Calculated properties

tetragonal GaRu8 [I4/mmm]; GAM; volume 13.9 Å³ per atom
tetragonal Co2FeSn [P4/mmm]; r²SCAN; magnetic moment 1.48 μB per atom; vs expt.: Co2FeSn (Fm-3m): saturation moment per atom = 1.295 μB (film, 5 K, magnetometry)
orthorhombic NbPtTa [Fmmm]; r²SCAN; formation energy -0.46 eV per atom
monoclinic CuPtSc3 [P2/m]; r²SCAN; formation energy -0.64 eV per atom
trigonal AlCoRu [P3m1], keeping the CoAgAl lattice; r²SCAN (remark: doubtful); shear modulus (Hill average) 72.92 GPa; Young's modulus (Hill average) 179.7 GPa; elastic constant C11 234.9 GPa; elastic constant C12 77.48 GPa; elastic constant C13 45.24 GPa; elastic constant C33 206.7 GPa
tetragonal Co4Fe5Ni [P4/m], strained +4.5% in shear between [100] and [001]; PBEsol; density of states within about 0.2 eV of the Fermi level 0.982 states/eV per atom; spin polarisation near the Fermi level -69.98 %; largest spin moment on one atom 2.687 μB; energy relative to the unstrained cell 9.953 meV/atom; shear stress 6.392 GPa
ScNbO4 [I41/amd]; PBEsol; lowest optical phonon at the zone centre (negative if imaginary) -61.98 cm⁻¹; mean electronic relative permittivity 4.766; long-wavelength refractive index (mean over directions) 2.183; birefringence (extraordinary less ordinary index) 0.091
AgBC4N4 [P-43m]; LDA; electron effective mass 2.74 electron masses
monoclinic Br5GaNa4 [C2/m]; r²SCAN; formation energy -1.64 eV per atom
NiAs-type SV, at p = 5 GPa; PBEsol+DMFT; computed band gap 0.00 eV
Mg3HfTi2Ag6 [Cmmm]; r²SCAN; magnetic moment 0.29 μB per atom
monoclinic C8H4N2S2 [P2_1/c]; HSE06+D3; computed band gap 3.87 eV